Computed values

Q: What does r²SCAN+D4 give for BiLi6Te2 (space group P-3m1, No. 164)?
A: The rigidity modulus is 7 GPa and the Young's modulus is 20 GPa.

Task: estimate the r²SCAN+U result for MoO2 (space group Fm-3m, No. 225).
Answer: V/N 10.0 Å³/atom
As measured, MoO2 (P21/c) has a volume of 10.96 Å³/atom (diffraction).

Task: estimate the Boltzmann equation in PET-MAD, on a structure that the potential relaxed and DFT didn't result for Ga2LiCsS2Cl4 (space group P1, No. 1) (temperature: 300).
Answer: average lattice thermal conductivity at 300 K from the Boltzmann transport equation with a machine-learned potential 0.58 W/m-K, lattice thermal conductivity along the most conductive direction at 300 K from the Boltzmann transport equation with a machine-learned potential 0.70 W/m-K, min. principal κL (300 K, BTE, MLIP) 0.49 W/m-K, ratio of largest to smallest principal lattice thermal conductivity at 300 K from the phonon Boltzmann equation with a machine-learnt potential 1.43, isotopically pure mean κL at 300 K (MLIP, BTE) 0.58 W/m-K and average phonon linewidth-to-frequency ratio at 300 K from the Boltzmann transport equation with a machine-learned interatomic potential 4.33 %

Q: What does r2SCAN give for La3Ge4Si2N11 (space group P4bm, No. 100)?
A: The rigidity modulus is 82 GPa and the Young's modulus is 203 GPa.